- Bi2Ca4S (I4/mmm): r2SCAN+rVV10 (remark: has imaginary modes) maximum imaginary frequency in the phonon spectrum (given as negative) -43 cm-1, maximum phonon wavenumber 433 cm-1, ω_LO,max at Γ 433 cm-1
- davanite (TiK2Si6O15), electrons: r2SCAN + spin-orbit coupling (remark: The electrons are so heavy that they may hop rather than move in bands, which the calculation assumes) (PF/τ)_max (300 K) 1.2 ×10¹⁰ W/(m K² s), (PF/τ)_max (600 K) 0.95 ×10¹⁰ W/(m K² s), (PF/τ)_max (900 K) 0.84 ×10¹⁰ W/(m K² s)
- BiYSe3 (P21/m): r2SCAN + spin-orbit coupling (remark: The undoped crystal's own electrons and holes change the coefficient by 10 μV/K or more up to 10¹⁸ per cm³ at 900 K, and the second set's often at heavier doping and lower temperature too. Those values hang on the gap, and on giving electrons and holes the same relaxation time. r2SCAN usually makes a gap too narrow. HSE06 gives these bands a gap of 1.04 eV) S_undoped(600 K) -87 μV K⁻¹, S_undoped(900 K) -88 μV K⁻¹
- PtDySi (Pnma): r²SCAN ħω_max 42 meV
- MgCs2Cl4 (Pnma): r2SCAN+rVV10 and r2SCAN frequency of the strongest IR mode 384 cm-1, I_IR of the strongest band 194 km/mol, total infrared intensity 862 km/mol, highest longitudinal-optic (LO) polar mode frequency 409 cm-1
- CaGeSe2 (Pm): r2SCAN+rVV10 (remark: without LO-TO splitting) highest phonon wavenumber at q = 0 (without LO–TO splitting) 208 cm-1
- MoV2SiO6 (P1): r2SCAN+U and HSE06 (remark: signs depend on the cell's orientation) piezoelectric charge constant (d31) 0.2 pC/N, piezoelectric charge constant (d32) -0.2 pC/N, piezoelectric charge constant (d33) 1.3 pC/N, piezoelectric charge constant (d34) 0.5 pC/N, piezoelectric charge constant (d35) 0.3 pC/N, piezoelectric charge constant (d36) 1.0 pC/N
- PdPr2BaO5 (P4/mbm): r²SCAN rms vibrational amplitude of barium along a single axis at T = 0 K 0.040 Å, rms vibrational amplitude of praseodymium along a single axis at T = 0 K 0.031 Å, rms vibrational amplitude of palladium along a single axis at T = 0 K 0.032 Å, rms vibrational amplitude of oxygen along a single axis at T = 0 K 0.062 Å
- half-Heusler LuPtSb (F-43m): r²SCAN rms vibrational amplitude of lutetium along a single axis at T = 0 K 0.031 Å, rms vibrational amplitude of platinum along a single axis at T = 0 K 0.031 Å, rms vibrational amplitude of antimony along a single axis at T = 0 K 0.033 Å
- β-NbH: r²SCAN a-axis resistivity at 300 K 10 μΩ·cm, electrical resistivity along the b axis at 300 K 8.7 μΩ·cm, c-axis resistivity at 300 K 8.9 μΩ·cm
- SrSF (Cmce), holes: r2SCAN + spin-orbit coupling Seebeck coefficient S at T = 600 K and doping concentration 1e+18 cm⁻³ 614 μV K⁻¹, Seebeck coefficient S at T = 600 K and doping concentration 1e+19 cm⁻³ 416 μV K⁻¹, Seebeck coefficient S at T = 600 K and doping concentration 1e+20 cm⁻³ 219 μV K⁻¹, Seebeck coefficient S at T = 600 K and doping concentration 1e+21 cm⁻³ 48 μV K⁻¹
- RbNd2CuS4 (Cmcm), at 600 K: r²SCAN median mean free path of heat-carrying phonons 16 nm, median v_g (heat carriers) 2.2 km s⁻¹, median lifetime of the phonons responsible for heat conduction 6.3 ps
- BeCN2 (I-42d): r²SCAN root-mean-square displacement of beryllium along the c axis at 298 K 0.073 Å, √⟨u_⊥c²⟩ of Be at 298 K 0.086 Å, root-mean-square displacement of carbon along the c axis at 298 K 0.066 Å, √⟨u_⊥c²⟩ of C at 298 K 0.079 Å, root-mean-square displacement of nitrogen along the c axis at 298 K 0.068 Å, √⟨u_⊥c²⟩ of N at 298 K 0.089 Å
- Sr2LaIrO6 (R-3): r²SCAN mean phonon frequency 275 cm-1, Debye characteristic temperature from the first moment of the phonon spectrum 527 K, largest phonon band gap 83 cm-1, vibrational zero-point energy 51.1 meV/atom, specific heat at constant volume at 298 K 0.348 J/g·K
- Ag2Se (Pnma): r2SCAN + spin-orbit coupling (remark: The undoped crystal's own electrons and holes change the coefficient by 10 μV/K or more up to 10¹⁹ per cm³ at 300 K, up to 10²⁰ at 600 K and up to 10²⁰ at 900 K, and the second set's often at heavier doping and lower temperature too. Those values hang on the gap, and on giving electrons and holes the same relaxation time. r2SCAN usually makes a gap too narrow. HSE06 gives these bands a gap of 0.28 eV) σ/τ at zero doping and T = 300 K 1.0 ×10¹⁸ per Ω m s, σ/τ at zero doping and T = 600 K 4.6 ×10¹⁸ per Ω m s, σ/τ at zero doping and T = 900 K 9.2 ×10¹⁸ per Ω m s
- SnInAgSe4 (I-4), T = 300 K: r2SCAN+rVV10 lattice thermal conductivity 2.0 W m⁻¹ K⁻¹, isotopically pure lattice thermal conductivity 2.0 W m⁻¹ K⁻¹, lattice thermal conductivity at a crystallite size of 100 nm 1.2 W m⁻¹ K⁻¹, thermal diffusivity due to phonons 1.4 mm²/s, volumetric heat capacity at constant volume 1.43 MJ/(m³ K), mode-heat-capacity-weighted average anharmonic linewidth as a percentage of frequency 1.8; vs expt.: SnInAgSe4 (alloy, I-42d): thermal conductivity 0.47 W/(m K) (295 K)
- AlBiO3 (R3m): r²SCAN max. thickness-shear k² 59.4 %, largest effective e_31 of a substrate-clamped film 7.38 C m⁻², highest piezoelectric harvester figure of merit 80.1 GPa
- NbAg3Te2S2 (Cmm2), T = 300 K: r2SCAN+rVV10 lattice thermal conductivity along the a axis 1.9 W m⁻¹ K⁻¹, κ_L,b 2.2 W m⁻¹ K⁻¹, phonon thermal conductivity parallel to c 2.1 W m⁻¹ K⁻¹
- hexagonal Gd2O3: r²SCAN minimum Gd–O interatomic distance 2.24 Å
- La2B4O9 (P-1), holes: HSE06 + spin-orbit coupling (remark: The holes are so heavy that they may hop rather than move in bands, which the calculation assumes) Seebeck coefficient S at T = 600 K and doping concentration 1e+18 cm⁻³ 788 μV K⁻¹, Seebeck coefficient S at T = 600 K and doping concentration 1e+19 cm⁻³ 590 μV K⁻¹, Seebeck coefficient S at T = 600 K and doping concentration 1e+20 cm⁻³ 391 μV K⁻¹, Seebeck coefficient S at T = 600 K and doping concentration 1e+21 cm⁻³ 192 μV K⁻¹
- NbInO4 (C2/m), T = 300 K: r²SCAN lattice thermal conductivity along the a axis 5.6 W m⁻¹ K⁻¹, κ_L,b 9.1 W m⁻¹ K⁻¹, phonon thermal conductivity parallel to c 4.8 W m⁻¹ K⁻¹
- breyite (CaSiO3) (P-1): r²SCAN constant-volume temperature coefficient of the bandgap at 300 K -1.14 meV/K, electron-phonon zero-point renormalization of the band gap (fixed lattice) -743 meV, fixed-lattice el-ph ΔE_g(300 K) including ZPR -933 meV
- Sr2FePdO6 (R-3): r2SCAN+U net magnetic moment μ 0.10 μB per atom
- Rh7Dy4Ge6 (Im-3m): r²SCAN mean Dy on-site force constant 124 N/m, mean Rh on-site force constant 168 N/m, mean Ge on-site force constant 155 N/m